Simulation summary

## BiFeF₆ [R3̄, rhombohedral]
HSE06 results
electronic dielectric constant: 2.69
RI: 1.64
birefringence δ: 0.038
below-gap reflectance: 0.059
optical polarizability: 10.5 Å³ per formula unit

## SrSbF₅ [Pbcm, orthorhombic]
r²SCAN results
electronic dielectric constant: 2.50
ε_0 − ε_∞: 6.35
RI: 1.58
birefringence δ: 0.043
below-gap reflectance: 0.051
optical polarizability: 8.62 Å³ per formula unit

## SrLaFeO₄ [I4mm, tetragonal]
r2SCAN+U and HSE06 results
electronic dielectric constant: 4.58
ε_0 − ε_∞: 32.8
RI: 2.14
birefringence δ: 0.004
below-gap reflectance: 0.132
optical polarizability: 12.4 Å³ per formula unit

## Hf₇TiO₁₆ [P1̄, triclinic]
HSE06 results
electronic dielectric constant: 4.47
RI: 2.11
birefringence δ: 0.079
below-gap reflectance: 0.128
optical polarizability: 34.8 Å³ per formula unit

## lutetium tantalate (LuTaO₄) [I4₁/a, tetragonal]
HSE06 results
electronic dielectric constant: 4.14
RI: 2.04
birefringence δ: 0.048
below-gap reflectance: 0.116
optical polarizability: 8.69 Å³ per formula unit
lab value: LuTaO4 (M'-type fergusonite, P2/a, P2/c): electronic permittivity 4.18 (ceramic, 300 K, infrared reflectivity fit)

## Sr₂CaP₂ [Cmc2₁, orthorhombic]
HSE06 results
electronic dielectric constant: 6.19
RI: 2.49
birefringence δ: 0.022
below-gap reflectance: 0.182
optical polarizability: 22.5 Å³ per formula unit

## LaAuO₂ [Immm, orthorhombic]
HSE06 results
electronic dielectric constant: 4.86
RI: 2.20
birefringence δ: 0.304
below-gap reflectance: 0.141
optical polarizability: 10.1 Å³ per formula unit

## ZnMoO4 [C2/c]
HSE06 results
electronic dielectric constant: 4.29
RI: 2.07
birefringence δ: 0.321
below-gap reflectance: 0.122
optical polarizability: 8.75 Å³ per formula unit

## ScInO₃ [P6₃/mmc, hexagonal]
r²SCAN results
electronic dielectric constant: 4.25
ε_0 − ε_∞: 11.1
RI: 2.06
birefringence δ: 0.036
below-gap reflectance: 0.120
optical polarizability: 7.94 Å³ per formula unit

## RbZn₂(BO₃)Br₂ [R32, rhombohedral]
r²SCAN results
electronic dielectric constant: 2.55
ε_0 − ε_∞: 2.18
RI: 1.60
birefringence δ: 0.036
below-gap reflectance: 0.053
optical polarizability: 17.2 Å³ per formula unit

## Ca2CuNSe [P4/mmm]
HSE06 results
electronic dielectric constant: 6.49
RI: 2.55
birefringence δ: 0.067
below-gap reflectance: 0.190
optical polarizability: 14.1 Å³ per formula unit

## CaAgBiS3 [P21/m]
HSE06 results
electronic dielectric constant: 7.56
RI: 2.75
birefringence δ: 0.292
below-gap reflectance: 0.218
optical polarizability: 23.1 Å³ per formula unit

## aluminum tetraoxycarbide (Al₄CO₄) [Cmc2₁, orthorhombic]
r²SCAN results
electronic dielectric constant: 3.14
ε_0 − ε_∞: 2.79
RI: 1.77
birefringence δ: 0.030
below-gap reflectance: 0.078
optical polarizability: 11.1 Å³ per formula unit
lab value: Al4CO4 (orthorhombic): refractive index 2.01 (at 589 nm, greatest principal value)

## potassium tetraamidozincate (K₂Zn(NH₂)₄) [P1̄, triclinic]
r²SCAN results
electronic dielectric constant: 2.65
ε_0 − ε_∞: 2.95
RI: 1.63
birefringence δ: 0.086
below-gap reflectance: 0.057
optical polarizability: 14.2 Å³ per formula unit

## wolframite-type scandium tantalate [P2/c, monoclinic]
r²SCAN results
electronic dielectric constant: 4.66
ε_0 − ε_∞: 17.6
RI: 2.16
birefringence δ: 0.099
below-gap reflectance: 0.135
optical polarizability: 9.17 Å³ per formula unit

## BaNbVO₆ [P3, trigonal]
r²SCAN results
electronic dielectric constant: 4.26
ε_0 − ε_∞: 16.2
RI: 2.06
birefringence δ: 0.381
below-gap reflectance: 0.121
optical polarizability: 16.6 Å³ per formula unit

## Sr₂ErMoO₆ [P2₁/c, monoclinic]
HSE06 results
electronic dielectric constant: 4.48
RI: 2.12
birefringence δ: 0.033
below-gap reflectance: 0.128
optical polarizability: 17.6 Å³ per formula unit

## La₂MgNiO₆ [C2/m, monoclinic]
HSE06 results
electronic dielectric constant: 5.33
RI: 2.31
birefringence δ: 0.022
below-gap reflectance: 0.157
optical polarizability: 16.1 Å³ per formula unit

## Sr₃CuPtO₆ [C2/c, monoclinic]
r2SCAN and HSE06 results
electronic dielectric constant: 4.19
ε_0 − ε_∞: 7.01
RI: 2.05
birefringence δ: 0.205
below-gap reflectance: 0.118
optical polarizability: 18.7 Å³ per formula unit

## Ba₂Cu(AsO₄)₂ [C2/m, monoclinic]
HSE06 results
electronic dielectric constant: 2.81
RI: 1.68
birefringence δ: 0.071
below-gap reflectance: 0.064
optical polarizability: 20.1 Å³ per formula unit

## double perovskite Ba₂MgUO₆
HSE06 results
electronic dielectric constant: 3.86
RI: 1.96
birefringence δ: 0.000
below-gap reflectance: 0.106
optical polarizability: 17.2 Å³ per formula unit

## ScGa₃N₄ [Cm, monoclinic]
HSE06 results
electronic dielectric constant: 5.41
RI: 2.32
birefringence δ: 0.030
below-gap reflectance: 0.159
optical polarizability: 13.8 Å³ per formula unit

## Cu₂CdSiSe₃S [Cm, monoclinic]
r²SCAN results
electronic dielectric constant: 7.99
ε_0 − ε_∞: 2.75
RI: 2.83
birefringence δ: 0.066
below-gap reflectance: 0.228
optical polarizability: 28.7 Å³ per formula unit

## Tl2CS3 [C2/c]
HSE06 results
electronic dielectric constant: 6.76
RI: 2.60
birefringence δ: 0.299
below-gap reflectance: 0.198
optical polarizability: 22.3 Å³ per formula unit